1. Sr2PdTeO6 (space group C2/m): TASK harmonic mean of the directional hole effective masses 2.913 m_0
2. CuAu-type CuInS2: PBEsol+D3(BJ) (remark: doubtful: the gap is so narrow that the bands may be crossed or inverted) theoretical Eg (direct) 0.070 eV; vs measured: CuInS2 (chalcopyrite, I-42d): band gap = 1.53 eV (single crystal, 300 K, spectroscopic ellipsometry)
3. Y2PdAg (space group P4/mmm, no. 123), (110) plane strained biaxially by +1%: LDA (remark: doubtful) average Fermi velocity 4.623 10⁵ m/s
4. Li2ZnGeTe4 (space group I-42m): r²SCAN+SOC harmonic mean of the directional hole effective masses 0.271 m_0
5. TaMoNb4W6 (space group I4/mmm, no. 139): HISS+SOC average volume per atom 16 Å³ per atom
6. Pd2AuSbSn (space group P3m1, no. 156): MACE-MPA-0 (machine-learned potential) (remark: without LO-TO splitting) maximum zone-center phonon frequency (no LO-TO splitting) 176 cm⁻¹
7. Li2CdGeS2Te2 (space group Fmm2, no. 42): r2SCAN (remark: without LO-TO splitting) maximum zone-center phonon frequency (no LO-TO splitting) 386 cm⁻¹
8. Cu5Sn (space group C2/m): PET-OMat-S (machine-learned potential) average volume per atom 14 Å³ per atom
9. KLa2FeO6 (space group R-3, no. 148): HSE06 lowest zone-center optical phonon frequency (negative if imaginary) 128.3 cm⁻¹
10. InAlN2 (space group R-3m), at 2.5 GPa: SevenNet-0 (machine-learned potential) average volume per atom 11 Å³ per atom
11. Hf2Pd3PtAu2 (space group C222, no. 21): PBEsol enthalpy of formation -0.8 eV per atom
12. NiPtAu8 (space group P4/m, no. 83): MACE-MPA-0 (machine-learned potential) transverse sound velocity vt of the polycrystalline aggregate 1.260 km/s, θD from elastic constants 165.2 K
13. Ta2Al (space group P6_3/mmc, no. 194): HSEsol+SOC (remark: without LO-TO splitting) maximum zone-center phonon frequency (no LO-TO splitting) 370 cm⁻¹
14. CaS3 (space group P-421m): BEEF-vdW enthalpy of formation -1.0 eV per atom
15. C6H4ClNO2 (space group P1), at 1 GPa: HSE06+D3(BJ) theoretical Eg (direct) 4.545 eV
16. B3AlP3As (space group Pmm2, no. 25): LDA (remark: without LO-TO splitting) maximum zone-center phonon frequency (no LO-TO splitting) 753 cm⁻¹